Within rSCAN, cubic Al4 As1 P3 (P-43m) is found to have a hole mass (harmonic mean over directions) of 0.328 m_e.
CaFCl (P3m1) was studied in LDA, where its hole mass (harmonic mean over directions) equals 2.121 m_e.
Within r2SCAN+D3(BJ), K3NaTeSeO6 (P3) is found to have a hole mass (harmonic mean over directions) of 2.002 m_e and an energy of mixing from K3NaTe2O6 and K3NaSe2O6 in the P-3 structure of 2.027 meV/atom.
MgSn5O6 (Cm) was studied in PBE+D3(BJ), where its hole mass (harmonic mean over directions) equals 0.881 m_e.
Within optB86b-vdW, Mg2SnGeN4 (Pc) is found to have a hole mass (harmonic mean over directions) of 0.531 m_e.
Within PBE+SOC, cubic Br3 Cl1 Cu4 (P-43m) is found to have a hole mass (harmonic mean over directions) of 0.491 m_e, a shear modulus (Hill average) of 11.95 GPa, a Young's modulus (Hill average) of 32.87 GPa, a highest zone-centre vibration of the computed cell of 195.0 cm⁻¹, an energy of mixing from CuCl and CuBr in the F-43m structure of 3.108 meV/atom and a Poisson's ratio (Hill average) of 0.376.
Rb2HfI5Cl (I4mm) was studied in PBE (remark: doubtful), where its hole mass (harmonic mean over directions) equals 0.802 m_e.
A 2D sheet of monoclinic Hf2 S6 Ti1 (C2/m) (2 layers) was studied in r2SCAN+D3(BJ), where its hole mass (harmonic mean over directions) equals 0.245 m_e.
Within r2SCAN, orthorhombic Ge1 O4 Si1 (C2221) is found to have a hole mass (harmonic mean over directions) of 2.580 m_e and an energy of mixing from SiO2 and GeO2 in the P41212 structure of 11.68 meV/atom.
Within r2SCAN, monoclinic Cd2 S3 Se2 Zn3 (Cm) is found to have a hole mass (harmonic mean over directions) of 0.332 m_e and an energy of mixing from Cd5S3Se2 and Zn5S3Se2 in the Cm structure of 8.877 meV/atom.
InGa5As2P4 (P1) was studied in r2SCAN, where its hole mass (harmonic mean over directions) equals 0.260 m_e.
Within PBE, Sn3GeSi2N8 (Pm) (remark: doubtful) is found to have a hole mass (harmonic mean over directions) of 7.090 m_e.
orthorhombic Li3 P1 S2 Se2 (Fmm2) was studied in PBE+D3(BJ), where its hole mass (harmonic mean over directions) equals 0.957 m_e and its energy of mixing from Li3PS4 and Li3PSe4 in the I-42m structure equals 4.207 meV/atom.
Na2O6IBr (P21) was studied in r2SCAN, where its hole mass (harmonic mean over directions) equals 2.521 m_e.
monoclinic Cd1 S4 Te2 Zn5 (Cm) was studied in PBE+D3(BJ) (remark: doubtful), where its hole mass (harmonic mean over directions) equals 0.549 m_e.
Within LDA, hexagonal Mo1 Se1 Te1 (P63mc) is found to have a hole mass (harmonic mean over directions) of 0.968 m_e.
monoclinic S1 Te1 W1 (C2/m) was studied in PBE, where its hole mass (harmonic mean over directions) equals 0.932 m_e.
Within PBE+D3(BJ), Al2GaB3N3As3 (P-62m) is found to have a hole mass (harmonic mean over directions) of 0.200 m_e, a shear modulus (Hill average) of 44.83 GPa, a Young's modulus (Hill average) of 113.0 GPa, a highest zone-centre vibration of the computed cell of 937.7 cm⁻¹ and a Poisson's ratio (Hill average) of 0.261.
Within r2SCAN+D3(BJ)-ATM, M-type yttrium tantalate is found to have a hole mass (harmonic mean over directions) of 1.866 m_e.
orthorhombic Cd1 Mg1 Se5 Zn3 (Imm2) was studied in BLYP, where its hole mass (harmonic mean over directions) equals 0.306 m_e.
monoclinic Hf2 S1 Se5 Zr1 (Cm) was studied in r2SCAN+D3(BJ), where its hole mass (harmonic mean over directions) equals 0.603 m_e.
Within LDA+U, monoclinic F8 Mn3 Zn1 (P2/m) is found to have a hole mass (harmonic mean over directions) of 3.094 m_e and a largest spin moment on one atom of 4.660 μB.
cubic cesium lead bromide (Pm-3m) was studied in LDA, where its hole mass (harmonic mean over directions) equals 0.151 m_e. When CsPbBr3 (Pnma) is measured, the hole mass is 0.26 m_e (angle-resolved photoelectron spectroscopy).
rhombohedral Pb8 S1 Se3 Te4 (R-3m) was studied in r2SCAN+rVV10, where its hole mass (harmonic mean over directions) equals 0.109 m_e.
Within r2SCAN+rVV10, a 2D sheet of hexagonal Al2 S1 Se1 (P63mc) (3 layers) is found to have a hole mass (harmonic mean over directions) of 5.080 m_e.
Within rev-vdW-DF2, trigonal Hf3 S5 Se1 (P31m) is found to have a hole mass (harmonic mean over directions) of 0.604 m_e, a shear modulus (Hill average) of 29.30 GPa, a Young's modulus (Hill average) of 71.42 GPa, a highest zone-centre vibration of the computed cell of 323.8 cm⁻¹, an energy of mixing from HfSe2 and HfS2 in the P-3m1 structure of 2.256 meV/atom and a Poisson's ratio (Hill average) of 0.218.
orthorhombic Ge1 S1 Se1 (I212121) was studied in PW91 (remark: doubtful), where its hole mass (harmonic mean over directions) equals 1.279 m_e.
1T-tin diselenide was studied in PBE+D3, where its hole mass (harmonic mean over directions) equals 0.571 m_e.
Within PBEsol, triclinic Al1 Ga6 In1 O12 (P1) is found to have a hole mass (harmonic mean over directions) of 3.645 m_e.
MgNi2O4 (I41/a) was studied in mBJ, where its hole mass (harmonic mean over directions) equals 1.906 m_e and its largest spin moment on one atom equals 1.038 μB.
Within PBE+D3(BJ), a 2D sheet of rhombohedral antimony triiodide (2 layers) is found to have a hole mass (harmonic mean over directions) of 2.303 m_e.
rhombohedral Hg2 S4 Se1 Zn3 (R3m) was studied in PBE+D3(BJ), where its hole mass (harmonic mean over directions) equals 0.232 m_e.